Computed values

TeSeO4 (Pmc2_1)
functional: rVV10
volume: 15.2 Å^3/atom
expt.: TeSeO4 (P1): volume = 15.14 Å³/atom (diffraction)

10H-zinc(II) sulfide (P6_3mc), +1.5% biaxial strain parallel to (11-20)
functional: DFT (LDA)
volume: 19.0 Å^3/atom
expt.: unstrained ZnS (10-layer polytype, P63mc): volume = 19.76 Å³/atom (diffraction)

YInO2 (R-3m)
functional: r²SCAN-L
volume: 16.8 Å^3/atom

Pb4S3Te (Amm2)
functional: SevenNet-0 (machine-learned potential)
volume: 29.5 Å^3/atom

Ba4CaTe5 (I4/mmm), +2.4% biaxial strain in the (110) plane
functional: DFT (r2SCAN)
volume: 43.7 Å^3/atom

Rb2GeF4Br2 (I4/mmm)
functional: HSE12s
volume: 25.4 Å^3/atom

BiAuS2 (R-3m), -1.5% biaxial strain parallel to (0001)
functional: hybrid DFT (HSE06)
volume: 28.2 Å^3/atom

Ga2In2PAs3 (P3m1), uniaxial [0001] strain of +3.6%
functional: DFT (r2SCAN)
volume: 25.5 Å^3/atom

AgPd (Fddd)
functional: HISS
volume: 16.3 Å^3/atom

Rh3In (P63/mmc)
functional: DFT (r2SCAN)
volume: 15.1 Å^3/atom

InTi2S (R3m)
functional: DFT-PBEsol
volume: 17.2 Å^3/atom

HgMgTe2 (I-42d), under 3 GPa
functional: r²SCAN+SOC
volume: 32.2 Å^3/atom